A sheet of PbSe was studied in r2SCAN, where its CBM depth below vacuum equals 2.96 eV.

Within PBE+D3(BJ), AgO4I (I-42m) (+1.6% biaxial strain in the (001) plane) is found to have a lattice parameter a of 5.303 Å, a ρ of 4.993 g/cm3 and a lattice strain Δd/d_0 of the (001) planes of -1.984 %. Measurements on unstrained AgO4I (I41/a) find a density of 5.57 g/cm³.

Within PBEsol, zinc-blende ZnS (+2.4% biaxial strain in the (001) plane, other dimensions held) is found to have an electron effective mass m* of 0.16 mₑ. In the lab, unstrained ZnS (cubic, F-43m) shows an electron mass of 0.34 m_e.

Within PET-MAD-S 1.6 (machine-learned potential), B1 SrSe is found to have a V/N of 30.8 Å3/atom. Experimentally, SrSe (Fm-3m) has a volume of 30.23 Å³/atom (diffraction).

GeSi4C5 (Imm2) was studied in GFN1-xTB (tight binding) (remark: doubtful), where its hole effective mass m_h* harmonically averaged over directions equals 0.714 mₑ.

MnSe (P6_3/mmc) (+1% uniaxial strain along [0001]) was studied in r2SCAN, where its magnetic moment equals 0.00 μ_B/atom.

Sc5Y2N7 (R-3m) was studied in PET-OMat-S (machine-learned potential), where its enthalpy of formation equals -1.88 eV atom⁻¹.

Within PBEsol, TiWCr2C2 (P4mm) (+1.5% uniaxial strain along [110]) is found to have a V/N of 10.8 Å3/atom.

Within HSE06@PBE, BeCd2HgTe4 (Pm) is found to have a computed lowest direct bandgap of 1.272 eV.

SiGe (P6_3mc) (-3% biaxial strain in the (0001) plane) was studied in PBE0, where its computed lowest direct bandgap equals 1.933 eV.

Within PBEsol, Ti2MoAl (Fm-3m) is found to have a lattice parameter a of 6.287 Å, a ρ of 5.846 g/cm3 and an average distance from each atom to its closest neighbor of 2.722 Å.

Within PBEsol, GaAlN2 (P3m1) (at 5 GPa) is found to have a lattice parameter a of 3.122 Å, a c of 10.10 Å, a ρ of 4.860 g/cm3, an average distance from each atom to its closest neighbor of 1.896 Å, a shortest Al–X distance (X in the first shell) of 1.883 Å and a maximum distance from Al to its first-shell neighbors of 1.893 Å.

Within PBEsol, B2 HfOs is found to have a D(E) averaged from about 0.2 eV below to about 0.2 eV above E_F of 0.178 states/eV per atom.

Co2NiSn2S2 (C2/m) (-1.5% biaxial strain in the (001) plane) was studied in PBE, where its magnetic moment equals 0.17 μ_B/atom.

Sc2GeSiO7 (Cm) was studied in MACE-MPA-0 (machine-learned potential), where its lowest zone-centre optic mode frequency (negative when imaginary) equals 91.73 cm-1.

Within WC, VNbS2Se2 (P-6m2) (at 1.5 GPa) is found to have a D(E) averaged from about 0.2 eV below to about 0.2 eV above E_F of 0.549 states/eV per atom, a spin polarisation near the Fermi level of 1.31 % and a maximum site-projected spin moment of 0.862 Bohr magnetons.

Within r2SCAN, B6N5As (Cm) (at 12 GPa) is found to have a maximum distance from As to its first-shell neighbors of 1.887 Å and a ΔV/V of -3.721 %.

Within PBEsol, B5AlN5P (P3m1) is found to have a V/N of 7.5 Å3/atom.

beta-quartz SiO2 (-0.8% biaxial strain in the (11-20) plane) was studied in PBE, where its electron effective mass m* equals 0.52 mₑ. As measured, SiO2 (amorphous) has an electron mass of 0.5 m_e (film, tunnelling effective mass, thermally grown thin oxide, Fowler-Nordheim tunnelling).

Within LDA, PbZrO3 (Amm2) (+1% biaxial strain in the (001) plane) is found to have a V/N of 14.2 Å3/atom. In experiments on unstrained PbZrO3 (Amm2), the volume is 14.36 Å³/atom (diffraction).

Within PET-MAD-S 1.6 (machine-learned potential), Ga4PAs3 (P-4m2) is found to have an enthalpy of formation of -0.46 eV atom⁻¹.

Within rVV10, GeSnO2 (Cmc2_1) (on the lattice of CdSnO2) is found to have a computed band-gap energy of 1.27 eV.

Within r2SCAN+D3(BJ)-ATM, BaCdOS (Cmcm) is found to have a computed band-gap energy of 2.21 eV.

Pb2HfNbO6 (P4/mmm) was studied in CHGNet 0.3.0 (machine-learned potential), where its V/N equals 14.1 Å3/atom.

LaSrAlTiO6 (F-43m) was studied in PBEsol, where its G_VRH equals 121.0 GPa, its Young's modulus (Voigt–Reuss–Hill average) equals 300.8 GPa, its C11 equals 337.6 GPa, its C12 equals 123.2 GPa and its C44 equals 131.3 GPa.

NaPF6 (Fm-3m) was studied in PET-OMAD-S (machine-learned potential), where its G_VRH equals 9.48 GPa, its Young's modulus (Voigt–Reuss–Hill average) equals 24.94 GPa, its C11 equals 55.64 GPa, its C12 equals 5.80 GPa, its C44 equals 4.30 GPa and its polycrystalline Poisson's ratio ν (Hill average) equals 0.315.

In2GaAlO6 (P-6m2) (+2.25% uniaxial strain along [0001], other dimensions held) was studied in PBEsol (remark: without LO-TO splitting), where its ω_max(Γ) equals 671 cm-1.

Within PBEsol, AgSnF6 (P-1) is found to have a V/N of 13.8 Å3/atom. Experimentally, it has a volume of 14.73 Å³/atom (diffraction).

Within LDA, MgGeO2 (P4mm) is found to have a computed band-gap energy of 1.11 eV.

Within PBE, Li8VO6 (R-3) (-2% biaxial strain in the (0001) plane) is found to have a V/N of 8.1 Å3/atom.

Within PBEsol, Li6CS (P-6m2) (+1.5% biaxial strain in the (0001) plane) (remark: doubtful) is found to have a V/N of 12.6 Å3/atom.

Within PBE+D3(BJ), MgAl2S2Se2 (R-3m) (-2.4% biaxial strain in the (0001) plane, other dimensions held) is found to have a lowest zone-centre optic mode frequency (negative when imaginary) of 42.01 cm-1.